BEEF-vdW gives the (10-10) surface plane of TiNiSi in P-62m (15.7 Å film) a density of states within about 0.2 eV of the Fermi level of 0.763 states/eV per atom.

DFT (PBEsol) gives La incorporated on the Sr sublattice (La(Sr)) in melilite-type strontium magnesium disilicate (1 in 8) a substitution energy of 1.2 eV.

DFT (PBEsol) gives Nb2V3Fe in P63/mmc a volume of 14 Å³/atom.

HSE06+D3(BJ) gives ZrSn3S8 in P2/m (remark: doubtful: it includes the strain energy of another functional's geometry) an energy of formation of -0.9 eV/atom.

r2SCAN meta-GGA predicts that Mg3PdAl3Ge2 in P-62m has a density of states within about 0.2 eV of the Fermi level of 0.181 states/eV per atom.

SevenNet-l3i5+D3(BJ) (machine-learned potential) gives Sr3SnGe2F18 in R32 a bulk modulus of 37 GPa.

As measured, undoped BaMoO4 (I41/a) has a band gap of 4.43 eV (Urbach fit of absorption edge). HSE06 hybrid DFT predicts that Au incorporated on the Mo sublattice (Au(Mo)) in scheelite-type barium molybdate in I41/a (1 in 4) (remark: doubtful) has a theoretical widest gap near the Fermi level of 1.793 eV.

r²SCAN+rVV10 predicts that Ni incorporated on the Pt sublattice (Ni(Pt)) (site 3 of 3) in Pt5Au in P4/mmm (1 in 20) has a density of states within about 0.4 eV of the Fermi level of 1.184 states/eV per atom, a spin polarisation near the Fermi level of -10.71 %, a net spin moment of the cell of 3.975 μB and a largest spin moment on one atom of 1.131 μB.

M06-SX gives Ag2TlInS4 in I-4 a volume of 25 Å³/atom.

HISS predicts that the (001) surface plane of ScIrO4 in P21/c (7.0 Å film) (remark: doubtful: it includes the strain energy of another functional's geometry) has a surface energy of 1.3 J/m2.

HSE06 hybrid DFT predicts that Ru2Cu7PtAl4 in Amm2 (remark: doubtful: it includes the strain energy of another functional's geometry) has an energy of formation of 0.0 eV/atom.

M06-SX gives ScNiAl in P31m a density of states within about 0.4 eV of the Fermi level of 0.424 states/eV per atom.

DFT (PBEsol) predicts that the (110) surface plane of ScHfCu in I4mm (4.4 Å film) has a work function of 3.5 eV.

HSE06 hybrid DFT gives BaGaAlTe4 in P4/nbm an energy of formation of -1.0 eV/atom.

Measurements on bulk La3Co (D0_11, Pnma) find a band gap of 0 eV (a metal, no gap). HSE06 hybrid DFT gives the (100) surface plane of La3Co in Pnma (6.9 Å film) a theoretical band gap of 0.0 eV.

HSE06 hybrid DFT gives Al incorporated on the Ge sublattice (Al(Ge)) (site 3 of 3) in Ca2TaPt3Ge4 in C222 (1 in 12) a density of states within about 0.4 eV of the Fermi level of 0.340 states/eV per atom.

HSE06 hybrid DFT predicts that a film with its surfaces parallel to the (11-20) planes of PbSnTe2 (about 9 Å thick ({110} on the underlying cubic axes), with S for the outermost Te) has a theoretical band gap of 1.2 eV.

rMS-RPBEl gives a neutral Zr-on-Lu antisite (site 1 of 2) in Lu4Zr3O12 in P-1 (38-atom cell) a net spin moment of the cell of 0.999 μB and a largest spin moment on one atom of 0.371 μB.

Measurements on ZrSiO4 (I41/amd) find a C44 of 113.6 GPa (ultrasonic pulse superposition and phase comparison), a Poisson's ratio of 0.25 (zircon, 298 K), a longitudinal speed of sound of 8.935 km/s (zircon, single crystal, 298 K, Hill average from single-crystal elastic constants, ultrasonic pulse), a transverse speed of sound of 4.828 km/s (zircon, single crystal, 298 K, Hill average from single-crystal elastic constants, ultrasonic pulse) and a Debye temperature of 725 K (zircon, derived from elastic constants). r2SCAN meta-GGA gives ZrSiO4 in I41/amd an elastic constant C44 of 110.3 GPa, a Poisson's ratio (Hill average) of 0.296, a longitudinal speed of sound in a polycrystal of 8.948 km/s, a transverse speed of sound in a polycrystal of 4.815 km/s and an elastic Debye temperature of 720.5 K.

HSE06 hybrid DFT predicts that a film with its surfaces parallel to the (100) planes of Sc2ZrIn (about 13 Å thick ({110} on the underlying tetragonal axes), with Li for the outermost Sc) has a density of states within about 0.2 eV of the Fermi level of 1.095 states/eV per atom.

r2SCAN meta-GGA predicts that a neutral vacant Al site (Va(Al)) in Sc2Co3Al in R-3m (24-atom cell, from the pure elements) (remark: doubtful: the cells may be in different spin or electronic states, so their differences needn't come from the stated change) has a defect formation energy of 1.2 eV.

SCAN+rVV10 predicts that a neutral B-on-As antisite in Ga2AlBAs4 in P-42m (64-atom cell, from the pure elements) (remark: doubtful: it includes the strain energy of another functional's geometry) has a defect formation energy of 2.8 eV.

r²SCAN+rVV10 predicts that RbKZn2P2 in P-3m1 has a theoretical smallest direct gap of 1.222 eV.

HISS predicts that a neutral vacant Ba site (Va(Ba)) in BaAg3Te3 in R-3 (28-atom cell) has a density of states within about 0.4 eV of the Fermi level of 0.641 states/eV per atom.